{"formula": "In2AuPd", "sg": "P-3m1", "xc": "LDA", "mean atomic volume [A^3/atom]": 20.3}
{"formula": "Pt2RuZr3", "sg": "P4/mmm", "xc": "GGA-PBEsol", "mean atomic volume [A^3/atom]": 17.8}
{"formula": "VAg4", "sg": "C2/m", "xc": "GGA-PBEsol", "mean atomic volume [A^3/atom]": 16.3}
{"formula": "CuCo2Nb3", "sg": "P-3m1", "xc": "OFR2", "mean atomic volume [A^3/atom]": 14.0}
{"formula": "CdI2-type GeI2", "sg": "P-3m1", "case": "+0.75% biaxial strain in the (0001) plane", "xc": "rVV10", "mean atomic volume [A^3/atom]": 36.8, "experiment": "unstrained GeI2 (P-6m2): volume = 32.94 Å³/atom (diffraction)"}
{"formula": "ZnRhIrTa", "sg": "I-4m2", "case": "+0.75% uniaxial deformation along [001]", "xc": "PET-OMat-S (machine-learned potential)", "mean atomic volume [A^3/atom]": 15.0}
{"formula": "GaInHf2", "sg": "Amm2", "xc": "r²SCAN", "mean atomic volume [A^3/atom]": 20.1}
{"formula": "GaSCl", "sg": "P21/m", "xc": "r2SCAN+D3(BJ)", "mean atomic volume [A^3/atom]": 24.1}
{"formula": "TlAlF4", "sg": "P4/mmm", "xc": "LDA", "mean atomic volume [A^3/atom]": 13.3, "experiment": "volume = 14.36 Å³/atom (diffraction)"}
{"formula": "Ag2Pt3", "sg": "P-3m1", "xc": "LDA", "mean atomic volume [A^3/atom]": 15.2}
{"formula": "Al5P4As", "sg": "Imm2", "case": "at 4 GPa", "xc": "PET-MAD-S 1.6 (machine-learned potential)", "mean atomic volume [A^3/atom]": 20.0}
{"formula": "YScAl6", "sg": "P-6m2", "xc": "GGA-PBEsol", "mean atomic volume [A^3/atom]": 18.1}
{"formula": "InAl3P2As2", "sg": "Pmm2", "xc": "GFN1-xTB (tight binding)", "mean atomic volume [A^3/atom]": 22.7}
{"formula": "Sc2SbS", "sg": "R3m", "xc": "mBEEF", "mean atomic volume [A^3/atom]": 21.9}
{"formula": "Ga3Cd", "sg": "P4/mmm", "xc": "TM", "mean atomic volume [A^3/atom]": 18.4}
{"formula": "Bi2LaO4Br", "sg": "P4/mmm", "case": "+1.6% uniaxial deformation along [100]", "xc": "r2SCAN+D3(BJ)-ATM", "mean atomic volume [A^3/atom]": 18.4}